Computed values

formula & symmetry & case & functional & remark & result & measured \\
\hline
NbMoCo6 & P-6m2 & - & MACE-MPA-0 (machine-learned potential) & - & Voigt–Reuss–Hill shear modulus 107.3 GPa; Young's modulus (Voigt–Reuss–Hill average) 279.1 GPa; elastic constant C$_{11}$ 393.0 GPa; elastic constant C$_{12}$ 161.3 GPa; elastic constant C$_{13}$ 143.5 GPa; elastic constant C$_{33}$ 416.4 GPa & - \\
AlCu$_2$Ru & Fm-3m & - & PW91 & - & wavenumber of the lowest-lying optical phonon at the Brillouin zone centre (negative if imaginary) 176.7 cm⁻¹ & - \\
CuAu-ordered In$_{0.5}$Ga$_{0.5}$P & - & - & PET-OMat-S (machine-learned potential) & - & enthalpy of formation -0.3 eV atom⁻¹ & - \\
hexagonal NbB$_2$ & - & [11-20] axis strained by +2%, remaining dimensions unchanged & PBEsol & - & DOS near E$_F$ (about ±0.2 eV) 0.340 states/eV per atom; Fermi velocity averaged over the Fermi surface 8.058 10⁵ m/s; orientationally averaged unscreened plasma frequency 8.251 eV; ρ$_{0λ}$ averaged over transport directions 6.347 10⁻¹⁶ Ω m²; E(ε) − E(0) 6.798 meV per atom; uniaxial stress σ (positive in tension) 11.63 GPa & - \\
C & Fd-3m & +1.6% uniaxial strain along [001] & GFN1-xTB (tight binding) & - & mean atomic volume 6 A^3/atom & unstrained C (Fd-3m): volume 5.67 Å³/atom (diffraction) \\
VHf$_3$N$_4$ & Pm-3m & - & LDA (VWN) & not the ground state & DOS near E$_F$ (about ±0.2 eV) 0.517 states/eV per atom; spin polarization around the Fermi energy 28.05 %; largest local magnetic moment (spin contribution) 1.174 μ_B & - \\
AlCuHf$_2$ & P4/mmm & - & PBE & - & wavenumber of the lowest-lying optical phonon at the Brillouin zone centre (negative if imaginary) 78.98 cm⁻¹ & - \\
rock salt CdS & Fm-3m & - & PBEsol & - & Voigt–Reuss–Hill shear modulus 38.61 GPa; Young's modulus (Voigt–Reuss–Hill average) 100.5 GPa; ΔE relative to the WZ phase 84.91 meV per atom; polycrystalline Poisson's ratio ν (Hill average) 0.301; speed of sound (longitudinal, polycrystalline) 4.716 km s⁻¹; polycrystalline shear wave velocity 2.515 km s⁻¹ & CdS (P63mc): Young's modulus 41 GPa (polycrystal, 298 K); CdS (hexagonal, P63mc): shear modulus 15 GPa (polycrystal, 293 K), Poisson's ratio 0.38 (293 K, polycrystal average from single-crystal data); CdS (wurtzite, P63mc): longitudinal speed of sound 4.24 km/s, transverse speed of sound 1.84 km/s \\